Computed values

As measured, unstrained SiC (phase not stated) has a band gap of 3.25 eV. SiC in P4$_2$/mnm (-1% uniaxial strain parallel to [100]) was studied in r2SCAN, where its calculated E$_g$ equals 2.4 eV.

Within MS1, BaCdBO$_3$F in P$\bar{6}$ (in the unit cell of BaZnBO$_3$F) is found to have a calculated E$_g$ of 3.3 eV.

Measurements on TeO3 (R-3c) find a band gap of 3.1 eV (reanalysis of a published diffuse reflectance spectrum). TeO3 in R-3c was studied in M06-SX, where its calculated E$_g$ equals 3.4 eV.

Within HSE06, ZrRhAs in F-43m is found to have a calculated E$_g$ of 1.7 eV.

Experimentally, unstrained YNi2B2C (I4/mmm) has a band gap of 0 eV (a metal, no gap). Within TASK, YNi2B2C in I4/mmm (-2.4% biaxial strain in the (100) plane) is found to have a calculated E$_g$ of 0.0 eV.

CaCdC4N4S4 in C2 was studied in HSE06, where its calculated E$_g$ equals 3.9 eV.

Ta$_8$In in I4/mmm (in the unit cell of Ta$_8$Al) was studied in HSE06, where its calculated E$_g$ equals 0.0 eV.

Within LDA, Cu2Al2SeS3 in C2 (+1% uniaxial strain along [010]) is found to have a calculated E$_g$ of 1.5 eV.

YPdIn in P$\bar{6}$2m was studied in PBEsol, where its calculated E$_g$ equals 0.0 eV.

Within MN15, PbCO$_2$Cl in C2/m (-1% equibiaxial strain in (010)) is found to have a calculated E$_g$ of 6.2 eV.

Hf$_2$TiS$_6$ in P$\bar{3}$m1 (-1% equibiaxial strain in (0001)) was studied in HSE06+D3, where its calculated E$_g$ equals 1.2 eV.

In the lab, Sn2Nb2O7 (pyrochlore, cubic, Fd-3m) shows a band gap of 2.22 eV (powder, UV-vis diffuse reflectance). Sn$_2$Nb$_2$O$_7$ in C2/m was studied in HSE06, where its calculated E$_g$ equals 2.8 eV.

Within HSE06, Sn2GeSi in P-4m2 (-1.5% biaxial strain in the (001) plane, other dimensions held) is found to have a calculated E$_g$ of 0.7 eV.

Within HSE06, Si$_2$Te$_5$ in C2/m is found to have a calculated E$_g$ of 0.0 eV.

Within HSE06, W2Mo4C5Si in P3m1 is found to have a calculated E$_g$ of 0.0 eV.

CsLiMgS$_2$ in C2/m was studied in GW (G0W0 from PBEsol), where its calculated E$_g$ equals 4.8 eV.

KInCl3 in R3 (+0.5% biaxial strain in the (0001) plane) was studied in GW (G0W0 from HSE06), where its calculated E$_g$ equals 4.5 eV.

When Al2S3 (wurtzite) is measured, the band gap is 4.1 eV (298 K). Within HSE06+D3(BJ), Al$_2$S$_3$ in C2/m is found to have a calculated E$_g$ of 3.2 eV.

Within evGW0@r²SCAN, Rb$_2$LiIrI$_2$Br$_4$ in C2/m is found to have a calculated E$_g$ of 3.8 eV.

Within LDA, CsLiCd3O4 in Cm is found to have a calculated E$_g$ of 0.9 eV.

Within HSE06, SrCaFe$_4$Ge$_4$ in Cmmm is found to have a calculated E$_g$ of 0.0 eV.

Within HSE06, Cs$_2$BaCl$_2$Br$_2$ in I4/mmm (in the unit cell of Cs$_2$PbCl$_2$Br$_2$) is found to have a calculated E$_g$ of 5.6 eV.

Within HSE06, La$_2$AsTe in C2/m is found to have a calculated E$_g$ of 0.0 eV.

Within HSE06, Ca$_2$Au$_2$PSb in P3m1 (at 2 GPa) is found to have a calculated E$_g$ of 0.0 eV.